AuAgIn₂ intermetallic in Pmma; DFT-PBE; density of states N(E) averaged over approximately EF ± 0.4 eV: 0.381 states/eV per atom
CoNiCu2 in P3m1; DFT-PBE; density of states N(E) averaged over approximately EF ± 0.4 eV: 0.896 states/eV per atom; spin polarization near the Fermi level: -58.80 %; highest spin moment of any atom: 1.663 Bohr magnetons
MoWCSi in P3m1; r2SCAN+rVV10; density of states N(E) averaged over approximately EF ± 0.4 eV: 0.393 states/eV per atom
RuSi2 in Fm-3m; DFT (LDA); density of states N(E) averaged over approximately EF ± 0.4 eV: 0.639 states/eV per atom
CsKNa2Au4 in Pmmm, 1 + 1 superlattice; DFT-PBE; density of states N(E) averaged over approximately EF ± 0.4 eV: 0.144 states/eV per atom; arithmetic mean of the Voigt and Reuss shear moduli: 10.05 GPa; Young's modulus (Voigt–Reuss–Hill average): 25.51 GPa
NbLiNCl in P-6m2; DFT-PBEsol (remark: doubtful); density of states N(E) averaged over approximately EF ± 0.4 eV: 0.430 states/eV per atom
CoPtNi intermetallic in P3m1; DFT-PBE; density of states N(E) averaged over approximately EF ± 0.4 eV: 1.150 states/eV per atom; spin polarization near the Fermi level: -63.33 %; highest spin moment of any atom: 1.831 Bohr magnetons
Ag2CuIn in Pmm2; WC; density of states N(E) averaged over approximately EF ± 0.4 eV: 0.295 states/eV per atom
Ni₂Pd₂CoMnFe₂ in Pmmm, periodic 1/1 multilayer; LDA (VWN); density of states N(E) averaged over approximately EF ± 0.4 eV: 1.102 states/eV per atom; spin polarization near the Fermi level: -15.27 %; highest spin moment of any atom: 2.829 Bohr magnetons
TaTiNb₂Re₄ intermetallic in P2₁/m, periodic 2/2 multilayer; DFT-r2SCAN; density of states N(E) averaged over approximately EF ± 0.4 eV: 0.522 states/eV per atom
Ni4SbPAs2 in Pmm2, 2 + 2 superlattice; DFT-PBEsol; density of states N(E) averaged over approximately EF ± 0.4 eV: 0.552 states/eV per atom
NbTaTiHfN₄ in P2/m, periodic 1/1 multilayer; DFT-r2SCAN; density of states N(E) averaged over approximately EF ± 0.4 eV: 0.389 states/eV per atom
Ru (elemental ruthenium) in Fm-3m; DFT-PBE; density of states N(E) averaged over approximately EF ± 0.4 eV: 1.118 states/eV per atom; direction-averaged Drude plasma frequency: 10.36 eV; mean ρ0 × λ over crystal directions: 3.551 10⁻¹⁶ Ω m²; vs experiment: Ru (P63/mmc): product of resistivity and mean free path = 5.06 10⁻¹⁶ Ω m² (film, by Fuchs' model, Fuchs-Sondheimer fit of resistivity against thickness)
A15 V3Si in Pm-3n; DFT-PBEsol (remark: doubtful); density of states N(E) averaged over approximately EF ± 0.4 eV: 1.156 states/eV per atom
Ta₂CN in P-62m, periodic 1/1 multilayer; LAK; density of states N(E) averaged over approximately EF ± 0.4 eV: 0.297 states/eV per atom
WRu₂Co intermetallic in P-6m2; DFT-PBE; density of states N(E) averaged over approximately EF ± 0.4 eV: 1.163 states/eV per atom; spin polarization near the Fermi level: -5.64 %; highest spin moment of any atom: 1.359 Bohr magnetons